formula & symmetry & system & experimental value & theory & remark & result \\
\hline
tetragonal PbTiO$_3$ & P4mm & uniaxial [110] strain of -0.75% & unstrained PbTiO3 (P4mm): density = 7.9 g/cm³ (single crystal); unstrained PbTiO3 (P4mm): a = 3.895, c = 4.171 Å (90 K, diffraction) & DFT-r2SCAN & - & lattice constant a 3.848 Å; density 7.662 g/cm³; mean distance to the nearest neighbour 1.990 Å; shortest distance from Pb to its first shell of neighbours 2.491 Å; longest distance from Pb to its first shell of neighbours 2.806 Å; mean transverse strain 0.780 % \\
SrZnSn$_3$ & I4mm & - & - & SOGGA11 & - & volume 29.6 Å³/atom \\
Ti2TaNbCu8 & C2/m & -1% biaxial strain in the (010) plane & - & DFT-HSE06 & - & calculated band gap 0.00 eV \\
Hf2PdAl3 & R-3m & - & - & r²SCAN+D3(BJ) & - & energy of formation -0.69 eV/atom \\
Ti3PbB & Pm-3m & - & - & optB88-vdW & - & lowest optical phonon at the zone centre (negative if imaginary) 130.6 cm⁻¹ \\
LiAg$_2$SbS$_4$ & I-4 & uniaxial [110] strain of -0.5% & - & DFT-PBEsol & without LO-TO splitting & top optical phonon 368 cm-1 \\
MnPbSeTe & P4mm & - & - & optB88-vdW & not the ground state & net moment 1.25 μB/atom \\
CeNiO$_3$ & R-3c & - & - & DFT-r2SCAN & doubtful & bulk modulus 160 GPa \\